First-principles data

| crystal | symmetry | measured | method | cell volume per atom [Å³ per atom] |
|---|---|---|---|---|
| Cu(NO3)2 | P-1 | Cu(NO3)2 (Pmn21): volume 12.92 Å³/atom (diffraction) | r2SCAN+U+rVV10 | 10.4 |
| KSnSbTe3 | P21/m | - | r2SCAN+rVV10 | 36.3 |
| UZr3N4 | P2/c | - | r2SCAN meta-GGA | 12.7 |
| magnesium titanium vanadium oxide Mg14TiVO16 | P4/mmm | - | r2SCAN+U | 9.5 |
| Pa(SO4)2Cl | P-3m1 | - | r2SCAN meta-GGA | 14.5 |
| Pd2GaSb | P21/c | - | r2SCAN meta-GGA | 17.9 |
| rubidium potassium rhodium chloride RbKRhCl6 | P312 | - | r2SCAN+rVV10 | 31.5 |
| Sr-Cd-Zn compound Sr4CdZn | P4/mmm | - | r2SCAN meta-GGA | 39.0 |